MnPt8 (space group No. 139), neutral platinum vacancy (next to 2 Mn and 10 Pt), 27 atoms per supercell
functional: PBEsol+DMFT
largest lasting moment of a d shell in the paramagnet: 3.932 μB
largest instantaneous moment of a d shell: 4.043 μB

LaAg2Al2 (space group No. 139)
functional: MACE-MPA-0 (machine-learned potential)
bulk modulus: 70 GPa

Ga2SnI6 (space group No. 146)
functional: DFT-LDA
mean electron effective mass: 0.47 m_e

BaPdNiGa(11-20) surface (space group No. 160), 6.4 Å thick film
functional: DFT-LDA
work function: 2.85 eV

Ca3Sn (space group No. 176)
functional: GGA-PBEsol
bulk modulus: 27 GPa

TaIr(100) surface (space group No. 51), 20.6 Å thick film
functional: r²SCAN
mean distance to the nearest neighbour: 2.718 Å
distance between the film's outermost nuclei: 18.50 Å
shortest distance between two atoms: 2.651 Å

Fe4Ir4Mn4AlGa3 (space group P-43m)
functional: DFT-LDA
remark: doubtful
magnetocrystalline anisotropy (positive for an easy axis): 0.000 meV/atom
magnetocrystalline anisotropy per volume (positive for an easy axis): 0.000 MJ/m³
orbital moment of the most magnetic element: -0.036 μB
energy of mixing from FeIrMnGa and FeIrMnAl in the F-43m structure: -1.181 meV/atom

Ta3Ru4Al(110) surface (space group No. 123), 10.8 Å thick film
functional: r²SCAN+SOC
remark: doubtful: it includes the strain energy of another functional's geometry
surface energy: 2.45 J/m2

Ag2GeS3 (space group No. 9)
functional: HSE
theoretical widest gap near the Fermi level: 1.570 eV
theoretical gap between filled and empty levels: 1.570 eV
expt.: Ag2GeS3 (Cmc21): band gap = 1.98 eV (optical absorption edge)

Ruddlesden–Popper NaPrTiO4(100) surface, 3.7 Å thick film
functional: GGA-PBEsol
mean distance to the nearest neighbour: 1.994 Å
distance between the film's outermost nuclei: 4.150 Å
shortest distance between two atoms: 1.728 Å

Hf2TaGe2 (space group No. 127)
functional: SevenNet-0 (machine-learned potential)
remark: without LO-TO splitting
highest zone-center phonon frequency: 218 cm-1

Hf2TaSe3Te3 (space group No. 156), neutral hafnium vacancy (next to 6 Te), 36 atoms per supercell
functional: r²SCAN+D3(BJ)
density of states within about 0.4 eV of the Fermi level: 0.432 states/eV per atom

Pb10Mg2Te5Se6S (space group No. 107)
functional: N12
remark: doubtful: it includes the strain energy of another functional's geometry
energy of mixing from Pb5MgSe3S3 and Pb5MgTe3Se3 in the P4/mmm structure: 3.472 meV/atom

Ti3Co (space group No. 63), neutral interstitial oxygen atom, 24 atoms per supercell
functional: HSEsol
density of states within about 0.4 eV of the Fermi level: 0.702 states/eV per atom

NaBa3NbO6 (space group No. 167), neutral niobium vacancy, 44 atoms per supercell
functional: DD-RSH-CAM
theoretical gap between filled and empty levels: 2.293 eV
net spin moment of the cell: 5 μB
largest spin moment on one atom: 0.829 μB

MnFeGe (space group No. 157)
functional: r²SCAN
lattice constant a: 6.553 Å
lattice constant c: 3.172 Å

BaPdSn (space group P213), (001) surface, 10.6 Å film
functional: r²SCAN+SOC
work function: 3.24 eV

Cs3RbPt2Bi4 (space group No. 38)
functional: r²SCAN
mean electron effective mass: 0.26 m_e

MoRh2Al(110) surface (space group No. 123), 9.9 Å thick film
functional: r²SCAN+D3(BJ)+SOC
work function: 4.63 eV

EuPtGe3(100) surface (space group No. 107), 6.7 Å thick film
functional: PBEsol+SOC
density of states within about 0.2 eV of the Fermi level: 1.141 states/eV per atom
largest spin moment on one atom: 6.507 μB
largest orbital moment on one atom, in size: 0.490 μB

NpFe2Si2 (space group I4/mmm), (100) surface, 7.8 Å film
functional: DFT-LDA
remark: doubtful: the result may have an error that comes from the set-up or the analysis
largest spin moment on one atom: 3.091 μB

CsNa2AgO2 (space group No. 69)
functional: HSE
volume: 19.3 Å³/atom

Ti2HgBr4(010) surface (space group No. 12), 5.2 Å thick film
functional: GGA-PBEsol
theoretical smallest direct gap: 0.303 eV

Ac2VAlO6 (space group Fm-3m)
functional: r²SCAN+rVV10
largest spin moment on one atom: 1.619 μB